DFT results

Calculations on In2Te2Se (space group Cc) with r2SCAN+rVV10 yield a magnetic moment per atom of 0.00 μB/atom. With r2SCAN, we obtain for ScCoAl (space group Cmcm) a bulk modulus of 113 GPa. With HSE06, we obtain for NaC2H3N4·2H2O (space group Pnma) a calculated band gap of 6.36 eV. With HSE06, we obtain for LuAlO3 (space group Pnma) a magnetic moment per atom of 0.00 μB/atom. Calculations on V2Ru3In (space group P4/mmm) with r2SCAN (remark: the magnetic order is undecided) yield a magnetic moment per atom of 0.12 μB/atom. With diffusion Monte Carlo on cohesion (with LDA's fixed nodes), we obtain for trirutile MgSb2O6 a DMC cohesive energy of 4.68 eV atom⁻¹. Calculations on Ti2VO4 (space group Fdd2) with HSE06 yield a magnetic moment per atom of 0.71 μB/atom. With r2SCAN+U, we obtain for KNiSbO4 (space group Cm) a site magnetic moment (max.) of 1.68 μB, a volume magnetization μ_0M of 0.00 T and an energy change from FM to the most stable non-FM ordering of -5 meV per magnetic atom. With r2SCAN, we obtain for the (10-17) facet of YBi(BO3)2 (space group R-3) an ionization energy of 5.76 eV. Calculations on ScVO3 (space group R-3) with HSE06 yield an average volume per atom of 10.9 A^3/atom. With r2SCAN, we obtain for ErPdGa5 (space group P4/mmm) a ΔH_f of -0.53 eV atom⁻¹. Calculations on ZrSiO4 (space group I4_1/amd) with HSE06 yield a calculated direct band gap of 6.73 eV and a calculated electronic band gap E_g with SOC included of 6.45 eV. As measured, it has a band gap of 6.5 eV (body-centred tetragonal, approximate experimental value). Calculations on BaRh2Ge2 (space group P21/c) with r2SCAN yield a magnetic moment per atom of 0.00 μB/atom. Calculations on AuIn2 (space group Fm-3m) with the relaxation of a second structure type (r2SCAN) yield a change in DFT band gap on going to the rutile structure of 0.00 eV and a volume change on transformation to the rutile structure of 15.5 %. Calculations on AgTe2 (space group Pa-3) with HSE06 yield a calculated band gap of 0.00 eV. Calculations on the (114) facet of TcNi (space group I4_1/amd) (spin-paired calculation) with r2SCAN yield a surface energy σ of 2.84 J/m². With r2SCAN+DMFT at 600 K with a fixed double counting, paramagnetic, we obtain for Zn2V4O9 (space group P-1) (double counting: fixed, bands: r2scan, kelvin: 600) a calculated paramagnetic-phase band gap from dynamical mean-field theory of 0.0 eV, a largest long-time local moment (z component, paramagnetic DMFT) of 1.63 μB and a highest DMFT-calculated instantaneous local moment along the quantization axis of 2.01 μB. Calculations on Sc2Fe3Ir (space group P6_3/mmc) with r2SCAN yield a site magnetic moment (max.) of 2.70 μB, a volume magnetization μ_0M of 0.82 T, a spin polarization ratio at the Fermi energy (absolute value) of 10 % and an energy change from FM to the most stable non-FM ordering of 52 meV per magnetic atom. With r2SCAN, we obtain for delta-Ni2Al3 (space group P-3m1) a ΔH_f of -0.64 eV atom⁻¹. As measured, it has a formation enthalpy of -283 kJ/mol (δ, 298 K). With r2SCAN, we obtain for the (01-11) facet of α-quartz SiO2 (space group P3_221) an ionization energy of 8.31 eV. In the lab, SiO2 (amorphous) shows an ionisation energy of 9.4 eV. Calculations on ScCu4In (space group F-43m) with r2SCAN yield a shear modulus G of 67 GPa and an E of 172 GPa. Calculations on CeNiBi (space group F-43m) with HSE06 yield a calculated direct band gap of 1.43 eV. Calculations on LiCo2Ni8 (space group C2/m) with r2SCAN yield a ΔH_f of 0.02 eV atom⁻¹. With r2SCAN+U, we obtain for murdochite-type Ni6MnO8 an average volume per atom of 9.7 A^3/atom. When Ni6MnO8 (Fm-3m) is measured, the volume is 9.60 Å³/atom (diffraction).